1. SnSi₅Ge₆ (Pmm2), uniaxial strain ∥ [010]: +0.75%: SevenNet-0 (machine-learned potential) strain energy per atom 0.264 meV atom⁻¹, uniaxial tensile stress (negative in compression) 0.481 GPa
2. ordered Zr₀.₂₅Ti₀.₇₅Si₂ (Amm2), uniaxial strain ∥ [010]: +1.6%: r²SCAN near-Fermi-level density of states (DOS, window half-width ≈ 0.4 eV) 0.275 states/eV per atom, strain energy per atom 2.593 meV atom⁻¹, uniaxial tensile stress (negative in compression) 3.653 GPa
3. TiV₂NbO₈ (C2/m), (010) in-plane biaxial strain of -1%: PET-OMat-S (machine-learned potential) strain energy per atom 1.896 meV atom⁻¹, direction-averaged in-plane stress σip (positive for tension) -2.716 GPa
4. Pd₄Au₃Ag₂Sn₃ (P3̄m1): r²SCAN volume 17.7 Å3/atom
5. Au₃Ag₂Sn (C2/m), (001) in-plane biaxial strain of +2.4%: PBEsol lattice parameter along the a axis 9.210 Å, b 4.990 Å, unit cell dimension c 5.671 Å, ρ_calc 13.96 g/cc, avg. NN distance rNN 2.811 Å, shortest Au–neighbor distance in the first coordination shell 2.802 Å
6. β-PbO2 (P42/mnm), -3% uniaxial strain along [001]: r²SCAN (remark: without LO-TO splitting) maximum zone-center phonon frequency (no LO-TO splitting) 641 cm⁻¹ [observed: unstrained PbO2 (P42/mnm): highest zone-centre phonon = 653 cm⁻¹ (Raman)]
7. Zr₃WGe₃Si₅ (P2), shear strain of +2.25% between the [010] and [100] directions: PBE near-Fermi-level density of states (DOS, window half-width ≈ 0.4 eV) 0.289 states/eV per atom, strain energy per atom 2.465 meV atom⁻¹, shear stress 2.142 GPa
8. FeIrPt₂ (Fm3̄m): PBE near-Fermi-level density of states (DOS, window half-width ≈ 0.2 eV) 1.225 states/eV per atom, Fermi-surface average of vF 2.939 10⁵ m/s, spin polarization P close to the Fermi level -6.82 %, largest on-site spin moment 3.095 Bohr magnetons
9. Hf3ZrO8 (P-4m2), +1.5% uniaxial strain along [100]: PET-OMat-S+D3(BJ) (machine-learned potential) volume 11.2 Å3/atom
10. Sc2O2S (P63/mmc), +1.5% uniaxial strain along [1-100]: GW (G₀W₀@PBEsol) theoretical electronic band gap 3.82 eV
11. Ta₅Al₂C₃ (R3̄m): PET-OMat-S (machine-learned potential) compression modulus 205 GPa
12. RuCo (Pm): r²SCAN magnetic moment 0.95 μ_B/atom
13. LaAlPb (I4₁md): PBE E_form -0.38 eV/atom
14. CaCdSn₂ (P4/mmm), biaxially strained by +2.4% in the (001) plane, cell otherwise fixed: PBE near-Fermi-level density of states (DOS, window half-width ≈ 0.2 eV) 0.425 states/eV per atom, direction-averaged in-plane stress σip (positive for tension) 2.092 GPa
15. L10 CuNi: PBEsol (remark: doubtful) near-Fermi-level density of states (DOS, window half-width ≈ 0.2 eV) 1.133 states/eV per atom
16. NbMoCN (P3m1), (0001) in-plane biaxial strain of -2.4%: PBE theoretical electronic band gap 0.00 eV